mu-phase Ta<sub>7</sub>Fe<sub>6</sub> / r²SCAN / modulus of elasticity in shear 97 GPa / Young's modulus of elasticity 251 GPa [observed: Young's modulus 257 GPa (nanoindentation)]
jeppeite (K2Ti6O13) (C2/m) / r²SCAN / modulus of elasticity in shear 60 GPa / Young's modulus of elasticity 155 GPa [observed: Young's modulus 280 GPa (single crystal, whisker, tensile)]
Ta<sub>4</sub>FeGa (P4/mcc, #124) / r²SCAN / modulus of elasticity in shear 117 GPa / Young's modulus of elasticity 294 GPa
Na<sub>2</sub>Mg<sub>5</sub>Si<sub>4</sub>O<sub>14</sub> (P-1, #2) / r2SCAN+U / modulus of elasticity in shear 57 GPa / Young's modulus of elasticity 140 GPa
Ti<sub>4</sub>AlC<sub>2</sub> (Cmcm, #63) / PBEsol / modulus of elasticity in shear 112 GPa / Young's modulus of elasticity 276 GPa
CaLaMnNbO6 (P21) / r2SCAN+U / modulus of elasticity in shear 65 GPa / Young's modulus of elasticity 170 GPa
AuSb (P6<sub>3</sub>/mmc, #194) / r²SCAN / modulus of elasticity in shear 16 GPa / Young's modulus of elasticity 46 GPa
Pt<sub>5</sub>B<sub>2</sub> (C2/c, #15) / PBEsol / modulus of elasticity in shear 38 GPa / Young's modulus of elasticity 108 GPa
BaGe3 (P63/mmc) / r²SCAN / modulus of elasticity in shear 19 GPa / Young's modulus of elasticity 48 GPa
Nd2Mn3Cu9As7 (P-6) / r²SCAN / modulus of elasticity in shear 45 GPa / Young's modulus of elasticity 117 GPa
Sc<sub>5</sub>In<sub>2</sub>O<sub>2</sub> (Imma, #74) / r²SCAN / modulus of elasticity in shear 49 GPa / Young's modulus of elasticity 124 GPa
Hf<sub>3</sub>Cu<sub>4</sub>Ga<sub>4</sub> (Immm, #71) / r²SCAN / modulus of elasticity in shear 75 GPa / Young's modulus of elasticity 191 GPa
Ti<sub>5</sub>O<sub>2</sub> (C2/c, #15) / r²SCAN / modulus of elasticity in shear 89 GPa / Young's modulus of elasticity 228 GPa
Hf2Al (I4/mcm) / r²SCAN / modulus of elasticity in shear 61 GPa / Young's modulus of elasticity 156 GPa
defect chalcopyrite CdGa<sub>2</sub>Te<sub>4</sub> / r2SCAN+rVV10 / modulus of elasticity in shear 18 GPa / Young's modulus of elasticity 46 GPa
NdVO<sub>3</sub> (P2<sub>1</sub>/m, #11) / r2SCAN+U / modulus of elasticity in shear 86 GPa / Young's modulus of elasticity 223 GPa
RuSb (Pnma, #62) / PBEsol / modulus of elasticity in shear 56 GPa / Young's modulus of elasticity 152 GPa
La<sub>3</sub>PbC (Pm-3m, #221) / r²SCAN / modulus of elasticity in shear 43 GPa / Young's modulus of elasticity 105 GPa
monoclinic wolframite-type CuWO<sub>4</sub> (P2/c, #13) / r2SCAN+U / modulus of elasticity in shear 59 GPa / Young's modulus of elasticity 156 GPa
Sc<sub>3</sub>Ni<sub>2</sub>Zn<sub>3</sub> (P-62m, #189) / r²SCAN / modulus of elasticity in shear 33 GPa / Young's modulus of elasticity 88 GPa
RaZrO<sub>3</sub> (Pm-3m, #221) / r²SCAN / modulus of elasticity in shear 100 GPa / Young's modulus of elasticity 248 GPa
Y2AlS (Cmcm) / r²SCAN / modulus of elasticity in shear 33 GPa / Young's modulus of elasticity 87 GPa
La<sub>4</sub>RhO<sub>7</sub> (C2/m, #12) / r²SCAN / modulus of elasticity in shear 53 GPa / Young's modulus of elasticity 139 GPa
Ti<sub>5</sub>Nb<sub>3</sub> (P4/mmm, #123) / PBEsol / modulus of elasticity in shear 24 GPa / Young's modulus of elasticity 67 GPa